Simulation summary

1. trigonal germania (GeO₂) (P-31m, No. 162): Boltzmann equation in r²SCAN+U share of the lattice thermal conductivity that is tunnelling between modes at 300 K by the Boltzmann equation in r2SCAN+U 1.93 %, ratio of the best direction's lattice thermal conductivity to the worst's at 300 K by the Boltzmann equation in r2SCAN+U 1.17, lattice thermal conductivity in its worst direction at 300 K by the Boltzmann equation in r2SCAN+U 20.79 W/(m K), mean width of the phonons, as a share of their frequency, at 300 K by the Boltzmann equation in r2SCAN+U 1.16 %, mean lattice thermal conductivity at 300 K by the Boltzmann equation in r2SCAN+U 21.99 W/(m K), mean lattice thermal conductivity in r2SCAN+U at 300 K in grains of 20 nm 7.72 W/(m K) [experimental value: GeO2 (P42/mnm): thermal conductivity = 52.9 W/(m K) (film, 1100 nm, along c, 300 K, time-domain thermoreflectance)]
2. cubic GdPb₃ (Pm-3m, No. 221): r2SCAN largest atomic moment 7.18 μB, magnetisation 0.00 T, lead of parallel spins over the best other order -19 meV per magnetic atom
3. BaAgP (P63/mmc): full matrix elements in PBEsol, on HSE06's bands electron mobility from full matrix elements 96 cm²/(V s)
4. tetragonal BaPb₂Bi₂ (I4/mmm, No. 139): r²SCAN+rVV10 net magnetic moment 0.00 μB per atom
5. BiSbO4 (P-1): r2SCAN net magnetic moment 0.00 μB per atom
6. tetragonal Pd₂AgGa (P4/mmm, No. 123): r2SCAN logarithmic mean energy of the phonons that couple in r2SCAN 13.1 meV, product of λ and the phonons' mean square energy in r2SCAN 50 meV²
7. γ-molybdenum monocarbide (P-6m2, No. 187): r2SCAN resistivity at 300 K of a square wire 8 nm wide in r2SCAN 22.5 μΩ cm
8. AuSi (P63/mmc), (10-11) surface: r2SCAN work function 4.84 eV
9. spinel nickel cobalt sulfide: G₀W₀@r²SCAN lifetime of electrons at 2 eV by G0W0 5.4 fs, inelastic mean free path of electrons at 2 eV by G0W0 1.5 nm, inelastic mean free path of electrons at 5 eV by G0W0 2.13 nm, lifetime of holes at 2 eV by G0W0 2.3 fs, inelastic mean free path of holes at 2 eV by G0W0 0.3 nm
10. orthorhombic LiZr₂N₃ (Cmcm, No. 63), (010) surface plane: r2SCAN surface energy 1.31 J/m²
11. Na2ZnO2 (P21/c): HSE06 calculated band gap 3.14 eV
12. hexagonal Ti₃V₂Si₃ (P6₃/mcm, No. 193), (10-10) surface plane: r2SCAN surface energy 2.52 J/m²
13. tetragonal Y₅Sc₄Ga₄ (I4/m, No. 87): r2SCAN (remark: the magnetic order is undecided) largest atomic moment 0.07 μB, magnetisation 0.01 T, size of the spin polarisation at Fermi level 38 %, lead of parallel spins over the best other order 1 meV per magnetic atom
14. tetragonal Ag₂CuSbSe₄ (I-42m, No. 121): r2SCAN net magnetic moment 0.00 μB per atom
15. orthorhombic Zn₂SnSiN₄ (Pmn2₁, No. 31): r2SCAN lattice thermal conductivity along a at 300 K by the Boltzmann equation in r2SCAN 40.21 W/(m K), lattice thermal conductivity along b at 300 K by the Boltzmann equation in r2SCAN 32.32 W/(m K), lattice thermal conductivity along c at 300 K by the Boltzmann equation in r2SCAN 41.22 W/(m K), free path beyond which half of the heat is carried at 300 K by the Boltzmann equation in r2SCAN 381.9 nm, mean lattice thermal conductivity with one isotope of each element at 300 K by the Boltzmann equation in r2SCAN 41.03 W/(m K), share of the heat-carrying phonons' scattering that is by four-phonon collisions at 300 K by the Boltzmann equation in r2SCAN 3.8 %
16. Na2BaGeO4 (I-42m), temperature: 300: HSE06 lattice thermal conductivity in its best direction at 300 K by the Boltzmann equation in HSE06 2.27 W/(m K), mean lattice thermal conductivity with one isotope of each element at 300 K by the Boltzmann equation in HSE06 2.04 W/(m K), share of the heat-carrying phonons' scattering that is by four-phonon collisions at 300 K by the Boltzmann equation in HSE06 15.9 %, free path beyond which half of the heat is carried at 300 K by the Boltzmann equation in HSE06 5.1 nm, lattice thermal conductivity along a at 300 K by the Boltzmann equation in HSE06 2.27 W/(m K), lattice thermal conductivity along b at 300 K by the Boltzmann equation in HSE06 2.27 W/(m K)
17. tetragonal CdZnTe₂ (I-42d, No. 122), (110) surface plane: r2SCAN surface energy 0.29 J/m²
18. orthorhombic Sr₃MgGeN₄ (Pnna, No. 52): HSE06 lattice thermal conductivity in its best direction at 300 K by the Boltzmann equation in HSE06 3.95 W/(m K)
19. orthorhombic K₂NaInAs₂ (Ibam, No. 72): r2SCAN lattice thermal conductivity along a at 300 K by the Boltzmann equation in r2SCAN 1.54 W/(m K), lattice thermal conductivity along b at 300 K by the Boltzmann equation in r2SCAN 1.07 W/(m K), lattice thermal conductivity along c at 300 K by the Boltzmann equation in r2SCAN 1.81 W/(m K), free path beyond which half of the heat is carried at 300 K by the Boltzmann equation in r2SCAN 16.4 nm, mean lattice thermal conductivity with one isotope of each element at 300 K by the Boltzmann equation in r2SCAN 1.47 W/(m K), share of the heat-carrying phonons' scattering that is by four-phonon collisions at 300 K by the Boltzmann equation in r2SCAN 10.3 %
20. P-Ti₃AlC: r2SCAN volume 14.5 Å³ per atom
21. tetragonal BeCdSi₂P₄ (I-4, No. 82): r²SCAN+rVV10 volume 18.8 Å³ per atom
22. cubic Pb₄Os₆O₁₉ (I23, No. 197): r2SCAN bulk modulus 133 GPa
23. rhombohedral SmThN₂ (R-3m, No. 166): PBEsol energy to lift an f electron into the empty bands, in the Hubbard-I limit 5.1 eV
24. hexagonal perovskite Ba₅Ta₄O₁₅: r²SCAN+rVV10 bulk modulus 133 GPa